Simulation summary

* Nb2FeB2 (P4/mbm), Ni substituting for Fe, 1 in 6: r²SCAN average DOS within approximately ±0.4 eV of the Fermi level 0.392 states/eV per atom, spin polarization ratio near the Fermi energy 6.65 %, net spin magnetisation per cell 10.51 μ_B, largest single-site spin moment (m_max) 2.320 μ_B
* ZrSnS2Te2 (P-3m1), neutral zirconium vacancy (VZr), 24-atom cell: r2SCAN+D3(BJ) average DOS within approximately ±0.4 eV of the Fermi level 0.229 states/eV per atom
* SrAuCuGe2 (I-4m2), tin dopant on a germanium site (SnGe), 1 in 10: r²SCAN average DOS within approximately ±0.4 eV of the Fermi level 0.316 states/eV per atom
* rhombohedral Y2Ni7: r²SCAN average DOS within approximately ±0.4 eV of the Fermi level 0.848 states/eV per atom, spin polarization ratio near the Fermi energy -35.75 %, largest single-site spin moment (m_max) 0.470 μ_B; vs lab value: ordered moment = 0.06 μB (polycrystal, for Ni, 4 K, SQUID magnetisation at 50 kOe)
* Ti4VN4 (I4/m): GGA-PBEsol average DOS within approximately ±0.4 eV of the Fermi level 0.457 states/eV per atom
* NbMoN2 (Pmma): HISS average DOS within approximately ±0.4 eV of the Fermi level 0.339 states/eV per atom
* Ir3NiB3 (R-3), selenium dopant on a boron site (SeB), 16.7% Se: BEEF-vdW average DOS within approximately ±0.4 eV of the Fermi level 0.403 states/eV per atom
* Rh5Al (Cmmm): r2SCAN+rVV10+SOC average DOS within approximately ±0.4 eV of the Fermi level 1.075 states/eV per atom
* ordered Hf0.5Ti1.5Al (P-3m1), zirconium dopant on a titanium site (ZrTi) (14-fold site), 16.7% Zr: SOGGA average DOS within approximately ±0.4 eV of the Fermi level 0.955 states/eV per atom
* Ti3In2Se6 (C2/m), tungsten dopant on a titanium site (WTi) (site 2 of 2), 1 in 9: GGA-PBEsol average DOS within approximately ±0.4 eV of the Fermi level 0.461 states/eV per atom
* Ni3In7 (Im-3m), neutral indium vacancy (VIn) (7-fold site), 40-atom cell: HSE06 average DOS within approximately ±0.4 eV of the Fermi level 0.275 states/eV per atom
* Ti2Sn3SSe9 (P1), Br substituting for Se (site 6 of 9), 1 in 18: rVV10 average DOS within approximately ±0.4 eV of the Fermi level 0.327 states/eV per atom
* Zr2Ta2WC5 (Cm), hafnium dopant on a zirconium site (HfZr) (site 2 of 2), 1 in 6: HSEsol average DOS within approximately ±0.4 eV of the Fermi level 0.227 states/eV per atom
* Zr3N2 (R-3c): GGA-PBEsol average DOS within approximately ±0.4 eV of the Fermi level 0.489 states/eV per atom
* MgSc6In (P4/mmm), cadmium dopant on a scandium site (CdSc) (next to 2 In, 2 Mg and 8 Sc), 1 in 24: r2SCAN+SOC average DOS within approximately ±0.4 eV of the Fermi level 1.333 states/eV per atom
* IrGa2O6 (Pnnm): N12 average DOS within approximately ±0.4 eV of the Fermi level 0.497 states/eV per atom
* Pd8PtTe6 (Cm), close pair: r2SCAN+SOC average DOS within approximately ±0.4 eV of the Fermi level 0.534 states/eV per atom
* WMn2 (Fd-3m), iron dopant on a manganese site (FeMn), 1 in 16: OFR2 average DOS within approximately ±0.4 eV of the Fermi level 1.260 states/eV per atom
* γ′-TaCo3: N12 average DOS within approximately ±0.4 eV of the Fermi level 1.069 states/eV per atom
* Cu6NbWTe8 (P-4m2), neutral Cu vacancy (site 2 of 3), 32-atom cell: HSEsol (remark: doubtful: a missing or small moment may come from starting with too little spin, or none) average DOS within approximately ±0.4 eV of the Fermi level 0.356 states/eV per atom
* Hf5TiTe6 (P-62m): r²SCAN average DOS within approximately ±0.4 eV of the Fermi level 0.250 states/eV per atom, E_mix (ref. TiTe and HfTe, both P-6m2) 4.028 meV atom⁻¹
* PtAu (P4/mmm): GGA-PBEsol average DOS within approximately ±0.4 eV of the Fermi level 0.980 states/eV per atom, isotropic shear modulus μ (Hill approximation) 41.33 GPa, E_VRH 116.9 GPa, ν (Hill average) 0.414, longitudinal wave velocity of the polycrystalline aggregate 3.723 km s⁻¹, shear sound speed (polycrystalline) 1.423 km s⁻¹
* PdCu3 (P63/mmc), neutral hydrogen interstitial defect (H_i), 24-atom cell: r2SCAN+rVV10 average DOS within approximately ±0.4 eV of the Fermi level 0.284 states/eV per atom
* awaruite (Ni3Fe), rhodium dopant on an iron site (RhFe), 1 in 8: r2SCAN+rVV10 average DOS within approximately ±0.4 eV of the Fermi level 0.699 states/eV per atom, spin polarization ratio near the Fermi energy -63.59 %, net spin magnetisation per cell 40.45 μ_B, largest single-site spin moment (m_max) 3.226 μ_B